Calculated properties

ZnCdSn2O6 in R3 by MACE-MPA-0 (machine-learned potential) => C44 17.74 GPa, Poisson's ratio νH in the Hill approximation 0.374, vL (polycrystal) 5.128 km/s, polycrystalline transverse sound velocity 2.303 km/s, ΘD (elastic) 331.8 K
AgCuNiAl in F-43m by DFT-LDA => cell volume per atom 13 Å³ per atom
AsTaCl8 in P2 by DFT (PBE) => electron effective mass m* 1.95 mₑ
HfGeZrTiO8 in I-4 by HSE06 hybrid DFT => calculated minimum direct energy gap 5.148 eV
Janus SnSSe by PBE+D3(BJ) => bulk elastic modulus 35 GPa
Ge4SSe2Te in Pm, -1% biaxial strain in the (001) plane by r2SCAN+rVV10 => electron effective mass m* 0.27 mₑ
Fe2Au3 in I4/mmm by r2SCAN meta-GGA (remark: doubtful) => spin polarisation of the electronic states near the Fermi level -54.32 %
IrCoCuAl in F-43m by r2SCAN meta-GGA => total magnetic moment per atom 0.4 μB per atom
karrooite (MgTi2O5), under biaxial strain of +2% in the (001) plane by rigid-ion Morse (force field) => cell volume per atom 12 Å³ per atom [measured: unstrained MgTi2O5 (Cmcm): volume 11.37 Å³/atom (diffraction)]
In2GaPAs2 in Imm2, under biaxial strain of +1% in the (100) plane by DFT (PBE) => ΔE vs. the undeformed cell 1.880 meV atom⁻¹, direction-averaged in-plane stress σip (positive for tension) 1.150 GPa
SrCaGa2H2F8 in I4/mmm, under biaxial strain of +2% in the (100) plane by DFT (PBEsol) => hole eff. mass (directional harmonic avg.) 7.468 mₑ, direction-averaged in-plane stress σip (positive for tension) 2.670 GPa
SiO2 in C2, -1% uniaxial deformation along [010] by non-SCC DFTB (tight binding) => ΔE vs. the undeformed cell 0.387 meV atom⁻¹, σ (uniaxial, tension positive) -0.760 GPa
Zn3PAs in Cmme by MACE-MPA-0 (machine-learned potential) => cell volume per atom 20 Å³ per atom
Nb3CS2 in P-3m1 by DFT (PBE) => electronic DOS in a window of about ±0.4 eV centered on the Fermi energy 0.710 states/eV per atom
ScTaCd2As2 in F222, at the lattice parameters of ScTaGa2As2 by DFT (PBEsol) => mean nearest-neighbour distance 2.675 angstrom, ⟨dNN⟩ (Cd site, 10-fold coordination) 2.830 angstrom
HfWTi2Si4 in Pm, -1% uniaxial deformation along [010] by DFT (PBEsol) => d_max from Si to its first coordination shell 2.822 angstrom, average transverse strain 0.349 %
ZrSiS in P4/nmm, +1% biaxial strain in the (001) plane by DFT (PBE) => lowest ω_opt(Γ) (< 0 if imaginary) 127.3 cm-1
RuPtPdNi in Pmmm by PET-OMat-S (machine-learned potential) => formation enthalpy 0.1 eV/atom
BiInO2Se in I4mm by DFT (PBE) => lattice constant a 3.824 angstrom, unit-cell parameter c 12.44 angstrom, crystallographic density Dx 7.936 g/cm³, mean nearest-neighbour distance 2.440 angstrom
Fe2CoPd2Ni in Amm2, +3% uniaxial strain along [010] by DFT (PBE) => lattice constant a 3.732 angstrom, b-axis lattice constant 3.809 angstrom, unit-cell parameter c 10.94 angstrom, crystallographic density Dx 9.448 g/cm³, mean nearest-neighbour distance 2.567 angstrom, min. Fe–1NN distance 2.556 angstrom
BiAsO4 in P-4m2 by PET-OMAD-S (machine-learned potential) => lowest ω_opt(Γ) (< 0 if imaginary) -151.7 cm-1
cotunnite-type CaH2 in Pnma, -2.4% biaxial strain in the (010) plane by WC (remark: doubtful) => hole eff. mass (directional harmonic avg.) 2.175 mₑ
SnSi2CGe2 in Imm2 by MACE-MPA-0 (machine-learned potential) => cell volume per atom 20 Å³ per atom
YInN2 in P4/mmm, +2% uniaxial strain along [110] by DFT (PBE) => ΔE vs. the undeformed cell 3.347 meV atom⁻¹, σ (uniaxial, tension positive) 3.962 GPa